PET-OMat-S (machine-learned potential) predicts that As2W [C2/m] (uniaxially strained by +3% along [010], zero transverse strain) has an energy relative to the unstrained cell of 8.121 meV/atom and a uniaxial stress, positive in tension of 4.776 GPa.
HSE06 hybrid DFT predicts that half-Heusler CoNbSn has a lowest optical phonon at the zone centre (negative if imaginary) of 214.8 cm⁻¹.
LAK predicts that InAl3P2Sb2 [P-4m2] has a mean electron mass of 0.23 electron masses.
GGA-PBEsol gives F6MgZr [Fm-3m] a calculated smallest direct gap of 6.939 eV.
GGA-PBEsol predicts that ferroelectric LiNbO3 [R3c] (-1% biaxial strain in the (11-20) plane) has a volume of 10 Å³ per atom. Experiment gives unstrained LiNbO3 (R3c) a volume of 10.62 Å³/atom (300 K, diffraction).
DFT-LDA gives SbTeY2 [P4/mmm] (in the unit cell of In2SbTe) a density of states within about 0.2 eV of the Fermi level of 0.362 states/eV per atom and a mean Fermi velocity of 7.477 10⁵ m/s.
PET-OMAD-S (machine-learned potential) predicts that CdHgZnSe3 [Imm2] has a volume of 26 Å³ per atom.
HSE03 gives MnNi2Pt [C2/m] a calculated band gap of 0.0 eV.
DFT-LDA predicts that Al2GeRu2 [P-3m1] (in the unit cell of Co2Al2Ge) has a density of states within about 0.2 eV of the Fermi level of 0.449 states/eV per atom.
PET-MAD-S 1.6 (machine-learned potential) gives Ge2MgSrZn2 [P-3m1] ((0001)-plane biaxial strain: -2.4%) (remark: without LO-TO splitting) a top optical phonon of 245 cm⁻¹.
DFT-LDA gives AgB2CuS2Se2 [C2] ((010)-plane biaxial strain: +1.6%) an energy relative to the unstrained cell of 3.109 meV/atom and a mean in-plane stress, positive in tension of 1.928 GPa.
HSE06+D3(BJ) gives NbS8Ta3 [R-3m] (in the unit cell of Ta3NbSe8) a lowest optical phonon at the zone centre (negative if imaginary) of 85.12 cm⁻¹.
GGA-PBEsol predicts that SSeSnSr [Pmm2] has a lowest optical phonon at the zone centre (negative if imaginary) of 36.66 cm⁻¹.
GGA-PBEsol gives GaO4V [I41/a] a mean electron mass of 1.72 electron masses.
DFT-LDA predicts that InN4Sc2Y [P2/m] has a volume of 12 Å³ per atom.
HSE06 hybrid DFT predicts that SrRhSi [P4/nmm] has a lowest optical phonon at the zone centre (negative if imaginary) of 90.57 cm⁻¹.
r2SCAN meta-GGA gives CaO2Sr [P4/nmm] (m/n superlattice, m = 4, n = 4) an energy of formation of -3.1 eV per atom.
HSE06 hybrid DFT gives La2RbSe4Tl [P-6m2] (in the unit cell of RbY2TlSe4) a calculated smallest direct gap of 2.818 eV.
r2SCAN meta-GGA gives Al4AsNP2 [Pmm2] (+0.5% axial strain in the [001] direction) a longest distance from As to its first shell of neighbours of 2.395 Å.
r2SCAN meta-GGA gives CoFePt4Ta2 [Cmmm] a calculated band gap of 0.0 eV.
r²SCAN+D3(BJ)-ATM predicts that BiO8SbV2 [P2] has a volume of 15 Å³ per atom.
r2SCAN meta-GGA gives ZrGe [F-43m] a calculated smallest direct gap of 0.297 eV.
MACE-MPA-0 (machine-learned potential) gives CsNbO3 [P4mm] a bulk modulus of 57 GPa.
HSE06 hybrid DFT predicts that CsRbS2 [Imm2] has a lattice constant a of 5.129 Å, a lattice constant b of 7.187 Å, a lattice constant c of 8.854 Å, a density of 2.874 g/cm³ and a mean distance to the nearest neighbour of 2.763 Å.
GGA-PBEsol predicts that MnRu2Ta [P4/mmm] has a density of states within about 0.2 eV of the Fermi level of 0.469 states/eV per atom, a mean Fermi velocity of 3.978 10⁵ m/s, a spin polarisation near the Fermi level of 45.95 %, a shear modulus (Hill average) of 119.2 GPa, a Young's modulus (Hill average) of 309.4 GPa and an elastic constant C11 of 404.7 GPa.
HSE06+D3(BJ) gives As2S2Se [R3m] a volume of 20 Å³ per atom.
PET-OMAD-S+D3(BJ) (machine-learned potential) predicts that CO2 [Pnma] (3 GPa) has a volume of 12 Å³ per atom. In the lab, CO2 (Pa-3) at ambient pressure shows a volume of 14.82 Å³/atom (150 K, diffraction).
GGA-PBEsol gives Al2As2Ga3Sb3 [R3m] a volume of 26 Å³ per atom.
DFT-LDA predicts that CdGa2Se2 [R-3m] has a hole mass (harmonic mean over directions) of 0.481 m_e.
revTPSS gives Ir7Ru [P-6m2] a density of states within about 0.4 eV of the Fermi level of 1.165 states/eV per atom.
PET-OMat-S (machine-learned potential) predicts that GeN4SiZn2 [I-42m] (-1% axial strain in the [001] direction) has a volume of 11 Å³ per atom.
PBEsol+DMFT predicts that CN2VW2 [C2] has a largest lasting moment of a d shell in the paramagnet of 0.156 μB, a largest instantaneous moment of a d shell of 1.702 μB and a mass enhancement of the quasiparticles of 1.131.